Computed values

formula & space group & case & method & remark & result & experimental value \\
\hline
C$_{14}$H$_{10}$N$_{2}$ & P2$_{1}$/c & - & HSE06+D3(BJ) & - & calculated energy band gap 3.35 eV & - \\
Co$_{4}$Rh & I4/m & - & r2SCAN+SOC & - & net spin moment 1.67 μ_B/atom & - \\
C$_{30}$H$_{18}$ & C2/c & - & HSE06+D3 & - & calculated min. direct gap 1.842 eV & - \\
V4Co & Fmmm & at 12 GPa & PBEsol & - & Debye temperature Θ$_{D}$ from the average sound velocity 392.4 K & - \\
Cs$_{2}$PbS$_{4}$Zn$_{2}$ & C2/m & - & revPBE0 & - & threshold energy for strong absorption (10 per micrometer) 4.451 eV; R(589 nm) 15.32 %; 589 nm refractive index 2.286; k at 589 nm 0.000; 193 nm refractive index 2.294; k at 193 nm 1.528 & - \\
Be$_{2}$CsI$_{5}$ & C2 & - & SCAN & - & calculated min. direct gap 4.505 eV & - \\
Co$_{6}$NbTi$_{5}$ & Immm & - & r2SCAN & - & Debye temperature Θ$_{D}$ from the average sound velocity 369.8 K & - \\
Hg$_{3}$NiTi$_{8}$ & P4/mmm & keeping the Ti$_{8}$NiZn$_{3}$ lattice & HISS & - & mean density of states in a window of roughly ±0.4 eV centred on E$_{F}$ 0.535 states/eV per atom & - \\
La$_{5}$Si$_{4}$ & C2/m & - & BEEF-vdW & doubtful: it includes the strain energy of another functional's geometry & E$_{form}$ -0.66 eV atom⁻¹ & - \\
Co3Si & P63/mmc & - & LDA & - & calculated energy band gap 0.00 eV & Co3Si (phase not stated): band gap 0 eV (metallic, no gap) \\
ordered CuIn$_{0.5}$Ga$_{0.5}$S$_{2}$ & I$\bar{4}$2m & pressurized to 3 GPa & HSEsol & - & calculated energy band gap 1.51 eV & - \\
Pd2Se3 & R-3 & - & PBEsol & - & E$_{form}$ -0.29 eV atom⁻¹ & - \\
NiRu$_{3}$W$_{2}$ & Cm & (100) in-plane biaxial strain of +1.2% & PET-MAD-S 1.6 (machine-learned potential) & - & cell volume per atom 14.1 Å3/atom & - \\
HgPb$_{2}$SeTe$_{2}$ & I4/mmm & - & PBEsol & - & unit-cell edge length a 4.506 angstrom; cell length c 18.00 angstrom; density 8.622 g/cc; average nearest-neighbor distance 2.836 angstrom & - \\
Ag$_{2}$MgS$_{2}$Se$_{2}$Si & C2 & - & r2SCAN & - & density 4.377 g/cc; average nearest-neighbor distance 2.315 angstrom; unit-cell edge length a 13.08 angstrom; lattice constant b 5.593 angstrom; cell length c 5.608 angstrom; conventional unit cell angle β 115.0 degrees & - \\
BeMg3S2Se2 & R3m & - & PBEsol & - & cell volume per atom 22.0 Å3/atom & - \\
BeS$_{5}$Zn$_{4}$ & R3m & - & r2SCAN & - & unit-cell edge length a 3.741 angstrom; cell length c 45.94 angstrom; density 3.855 g/cc; average nearest-neighbor distance 2.262 angstrom & - \\
Y2ScAlO6 & R-3 & - & SevenNet-l3i5 (machine-learned potential) & - & elastic stiffness coefficient c$_{44}$ 51.49 GPa; Poisson's ratio (Hill) 0.291; polycrystalline longitudinal sound velocity 6.869 km s⁻¹; polycrystalline shear wave velocity 3.729 km s⁻¹; Debye temperature Θ$_{D}$ from the average sound velocity 545.9 K & - \\
α-CF4 & C2/c & at 1.5 GPa & rev-vdW-DF2 & - & cell volume per atom 11.2 Å3/atom & CF4 (C2/c) at ambient pressure: volume 13.32 Å³/atom (diffraction) \\
enargite-type Cu$_{3}$PSe$_{4}$ & - & +3% uniaxial deformation along [100], cell otherwise fixed & r2SCAN & - & energy relative to the unstrained structure 5.480 meV atom⁻¹; uniaxial normal stress (compression negative) 2.988 GPa & - \\
Mo$_{4}$Ti & I4/m & - & LDA & - & cell volume per atom 15.1 Å3/atom & - \\
MgS$_{2}$Sr & Pmmn & - & HSE06 & - & calculated energy band gap 3.36 eV & - \\
Al$_{5}$NbPtRu$_{5}$ & I$\bar{4}$m2 & - & PBEsol+DMFT & - & largest long-lived d-shell local moment in the paramagnetic state 0.075 μ_B; largest equal-time local magnetic moment of any d shell 1.652 μ_B; quasiparticle mass enhancement 1.109 & - \\
CdIn4P4S & R3m & -1% biaxial strain in the (0001) plane & HSE06 & - & out-of-plane strain ε$_{⊥}$ for the (0001) orientation 0.602 % & - \\